Simulation summary

* Cd2SeTe [P63mc]: PET-OMat-S (machine-learned potential) volume 33 Å³/atom
* In2MgN6Si2Zn [P1], (2+2) SL: DFT (r2SCAN) density 5.323 g/cm³, mean distance to the nearest neighbour 1.851 Å, lattice constant a 5.670 Å, lattice constant b 5.671 Å, lattice constant c 10.29 Å, mean distance from Zn to its 4 nearest neighbours 2.068 Å
* AlN2W [P3m1]: SevenNet-l3i5 (machine-learned potential) volume 11 Å³/atom
* Ba3BiSbSr [Imm2], (1+1) SL: optB88-vdW bulk modulus 25 GPa
* GeNbSi3W [Cm]: DFT (PBEsol) volume 14 Å³/atom
* AlInN4Sc2 [I-4m2], (1+1) SL: DFT (PBEsol) energy of formation -1.2 eV/atom
* GaInSSe, 2D sheet: PBE+D3(BJ) ionization energy 5.9 eV
* BP, sheet, two layers, turned 180°, B over B: rev-vdW-DF2 ionization energy 5.3 eV
* WTe2, sheet, two layers, turned 180°, Te over a hollow: hybrid DFT (HSE06) (remark: doubtful: the step to a band edge, which was taken from another method's bands, may not hold here) calculated smallest direct gap 1.603 eV
* Cd2Hg2Zn2Se3S3 [Pc], 2 + 2 superlattice: Stillinger-Weber (force field) bulk modulus 65 GPa
* tungsten dioxide (WO2), 2D sheet, bilayer, 180° twist, O on top of W: PBE0@PBE calculated smallest direct gap 3.136 eV
* PtSe2, sheet, two layers, turned 180°, Se over a deeper Se: r²SCAN+rVV10 calculated smallest direct gap 1.295 eV
* germanium selenide (GeSe), 2D sheet, two monolayers stacked with a 180° twist, germanium over hollow sites: DFT-LDA (remark: doubtful) ionization energy 5.4 eV
* Sb2Se2Te, 2D sheet, bilayer, 180° twist, Se on top of Se: HSE06@PBE (remark: doubtful) electron affinity 4.0 eV
* Bi2Se2Te, 2D sheet, parallel bilayer, Se-on-Se stacking: DFT-LDA calculated smallest direct gap 0.945 eV
* STeW, 2D sheet, two monolayers stacked with a 180° twist, sulfur over hollow sites: r²SCAN+D3(BJ) (remark: doubtful: the gap is so narrow that the bands may be crossed or inverted) calculated band gap 0.1 eV
* InSe, sheet: PBE+D3(BJ) lattice constant a 4.027 Å, mean distance to the nearest neighbour 2.663 Å, height between the outermost atoms 5.390 Å
* AlC2TaTi2 [P63/mmc]: DFT (r2SCAN) density of states within about 0.4 eV of the Fermi level 0.330 states/eV per atom
* Br6CsRbSn2 [P4/mmm], (2+2) SL: PBE+D3(BJ) mean electron mass 0.11 m_e
* AlAsCoCu [Pmn21]: DFT (r2SCAN) density of states within about 0.4 eV of the Fermi level 0.419 states/eV per atom
* zirconium nitride (ZrN) [P63/mmc]: optB88-vdW volume 12 Å³/atom; vs measured: ZrN (Fm-3m): volume 11.99 Å³/atom (diffraction)
* LiO3Ti2 [P-3m1]: DFT (PBE) (remark: doubtful: the average over energy may be far from the value at the Fermi level itself, and can even change the other way) density of states within about 0.4 eV of the Fermi level 0.344 states/eV per atom
* copper(I) iodide (CuI), 2D sheet, bilayer, 180° twist, I on top of I: HSE03 ionization energy 5.4 eV
* Au2B4C4InLi [P-3m1], (1+1) SL: rVV10 density 7.099 g/cm³, mean distance to the nearest neighbour 1.951 Å, lattice constant a 2.765 Å, lattice constant c 21.44 Å, mean distance from Li to its 12 nearest neighbours 2.362 Å, mean distance from In to its 12 nearest neighbours 2.941 Å